Computed values

- Mg₂ZnO₃ (P3̄m1): DFT-LDA computed width of the largest electronic gap close to E_F 2.864 eV, computed E_gap (HOMO-LUMO) 2.864 eV
- 4H-ZnS, indium-on-zinc substitution (site 2 of 2), In doping level: 25%: hybrid DFT (HSE06) computed width of the largest electronic gap close to E_F 0.885 eV, computed E_gap (HOMO-LUMO) 0.000 eV; vs experimental value: undoped ZnS (4H, P63mc): band gap 3.85 eV
- ordered Ga₀.₈Al₀.₂Sb (Cm): PBE0@PBE computed width of the largest electronic gap close to E_F 1.717 eV, computed E_gap (HOMO-LUMO) 1.717 eV; vs experimental value: Ga0.8Al0.2Sb (alloy, F-43m): band gap 0.94 eV (300 K, cast ingot, p-type 8.6e17 to 2.8e18 cm-3, optical)
- WMo₃Se₄Te₄ (P3m1), neutral tungsten on the molybdenum site (site 3 of 3), 36 atoms per supercell: HSE06@PBE computed width of the largest electronic gap close to E_F 0.894 eV, computed E_gap (HOMO-LUMO) 0.894 eV
- ZnWO4 (P2/c), P substituting for O (2-fold site), 1 in 16: r²SCAN+rVV10 computed width of the largest electronic gap close to E_F 1.234 eV, computed E_gap (HOMO-LUMO) 1.234 eV
- LiNbO2 (P63/mmc), neutral O interstitial, 32-atom cell: HSE03 computed width of the largest electronic gap close to E_F 1.806 eV, computed E_gap (HOMO-LUMO) 1.806 eV
- InGa₂N₃ (P3m1): DFT (PBE) computed width of the largest electronic gap close to E_F 0.426 eV, computed E_gap (HOMO-LUMO) 0.426 eV
- Mo3S4Se2, neutral Mo vacancy (next to 3 S and 3 Se) in a sheet, 27-atom cell: GFN1-xTB (tight binding) computed width of the largest electronic gap close to E_F 0.415 eV, computed E_gap (HOMO-LUMO) 0.082 eV
- HfSiO₄ (Cmmm), phosphorus-on-oxygen substitution (next to 1 Si), P doping level: 12.5%: HSE06+D3(BJ)-ATM (remark: doubtful) computed width of the largest electronic gap close to E_F 0.755 eV; vs experimental value: undoped HfSiO4 (amorphous): band gap 6.0 eV
- Na₂PdC₂ (P3̄m1), rhodium-on-palladium substitution, 1/6 substitution: AM05 computed width of the largest electronic gap close to E_F 0.416 eV, computed E_gap (HOMO-LUMO) 0.000 eV; vs experimental value: undoped Na2PdC2 (P-3m1): smallest direct gap 2.09 eV (powder, diffuse reflectance)
- SnO2 (I-42d): hybrid DFT (HSE06) computed width of the largest electronic gap close to E_F 4.016 eV, computed E_gap (HOMO-LUMO) 4.016 eV; vs experimental value: SnO2 (P42/mnm): band gap 3.5 eV (n-type electrode)
- WMoTe₂SSe (P1), neutral selenium on the sulfur site (site 1 of 2), 24 atoms per supercell: r²SCAN+D3(BJ) computed width of the largest electronic gap close to E_F 0.799 eV, computed E_gap (HOMO-LUMO) 0.799 eV
- YTeF (R3̄m), neutral fluorine vacancy, 24 atoms per supercell: optB88-vdW computed width of the largest electronic gap close to E_F 0.490 eV, computed E_gap (HOMO-LUMO) 0.000 eV
- WMoS₂Se₂ (P3m1), tellurium-on-sulfur substitution (next to 3 W), 1/8 substitution: GFN1-xTB (tight binding) (remark: doubtful: it relaxed to a cell whose proportions differ from the given one's by over 8%) computed width of the largest electronic gap close to E_F 1.025 eV, computed E_gap (HOMO-LUMO) 1.025 eV; vs experimental value: WMoS2Se2 (alloy, P63/mmc): optical gap 1.74 eV (nanostructure, UV-Vis absorbance)
- SrBiO₂Cl (Cmcm), selenium-on-chlorine substitution, Se doping level: 16.7%: hybrid DFT (HSE06) computed width of the largest electronic gap close to E_F 3.176 eV, computed E_gap (HOMO-LUMO) 1.087 eV, M_tot per cell 1 μB, maximum atom-resolved spin moment 0.588 μB; vs experimental value: undoped SrBiO2Cl (Cmcm): band gap 3.5 eV (powder)
- ordered Ge₀.₅Si₂.₅N₄ (R3̄m): HSE06@PBE computed width of the largest electronic gap close to E_F 3.752 eV, computed E_gap (HOMO-LUMO) 3.752 eV
- Sr₁₆H₁₆Br₁₅Cl (I4mm): HSE06@PBE computed width of the largest electronic gap close to E_F 4.820 eV, computed E_gap (HOMO-LUMO) 4.820 eV
- Cu₂S₃O₁₂ (R3̄), zinc-on-copper substitution (site 2 of 2), 1/4 substitution: DFT (r2SCAN) computed width of the largest electronic gap close to E_F 5.524 eV, computed E_gap (HOMO-LUMO) 0.000 eV
- MgZn₂O₃ (Pmm2): LAK computed width of the largest electronic gap close to E_F 2.069 eV, computed E_gap (HOMO-LUMO) 2.069 eV; vs experimental value: MgZn2O3 (alloy, P63mc): band gap 3.99 eV (film, optical transmission)
- AlGaO₃ (P1̄): HSE06@PBE computed width of the largest electronic gap close to E_F 4.785 eV, computed E_gap (HOMO-LUMO) 4.785 eV; vs experimental value: AlGaO3 (alloy, R-3c): band gap 6.45 eV (film, XPS energy-loss onset)
- ordered Al₀.₅Ga₀.₅N (P3m1): PBE0 computed width of the largest electronic gap close to E_F 4.748 eV, computed E_gap (HOMO-LUMO) 4.748 eV
- ZrSe₃, 2D sheet: DFT (PBE) computed width of the largest electronic gap close to E_F 0.504 eV, computed E_gap (HOMO-LUMO) 0.504 eV
- TiS₃ (P2₁/m): r²SCAN+rVV10 computed width of the largest electronic gap close to E_F 0.486 eV, computed E_gap (HOMO-LUMO) 0.486 eV; vs experimental value: optical gap 1.0 eV (rounded literature value)
- ordered Ge₁.₅Si₁.₅N₄ (Pm): PBE0 computed width of the largest electronic gap close to E_F 5.283 eV, computed E_gap (HOMO-LUMO) 5.283 eV
- InGa₅As₆ (Pm): HSEsol computed width of the largest electronic gap close to E_F 0.961 eV, computed E_gap (HOMO-LUMO) 0.961 eV
- Bi₂Sb₂SeSTe₄, 2D sheet: RPBE+D3 computed width of the largest electronic gap close to E_F 0.850 eV, computed E_gap (HOMO-LUMO) 0.850 eV
- rock-salt PbS: mBJ computed width of the largest electronic gap close to E_F 1.183 eV, computed E_gap (HOMO-LUMO) 1.183 eV; vs experimental value: band gap 0.41 eV (direct)
- Pb₂TiSnO₆ (Amm2), neutral oxygen vacancy (site 4 of 5), 30 atoms per supercell: hybrid DFT (HSE06) computed width of the largest electronic gap close to E_F 2.527 eV, computed E_gap (HOMO-LUMO) 2.527 eV
- ordered W₀.₂₅Mo₀.₇₅S₂ (Pmm2), neutral sulfur on the molybdenum site (site 3 of 3), 24 atoms per supercell: HSE06@PBE (remark: doubtful) computed width of the largest electronic gap close to E_F 0.564 eV
- 2H-WSe₂ (P6₃/mmc), neutral selenium vacancy, (0001)-oriented, in-plane biaxial strain of +0.8%, supercell size 24 atoms: SCAN computed width of the largest electronic gap close to E_F 0.631 eV, computed E_gap (HOMO-LUMO) 0.631 eV; vs experimental value: undoped WSe2 (2H, P63/mmc): band gap 1.3 eV (time-resolved ARPES)
- AcCl₃ (P6₃/m): r²SCANh computed width of the largest electronic gap close to E_F 6.375 eV, computed E_gap (HOMO-LUMO) 6.375 eV
- ZnTiO₃ (Pna2₁): DFT (PBE) computed width of the largest electronic gap close to E_F 2.838 eV, computed E_gap (HOMO-LUMO) 2.838 eV; vs experimental value: ZnTiO3 (R-3): band gap 3.06 eV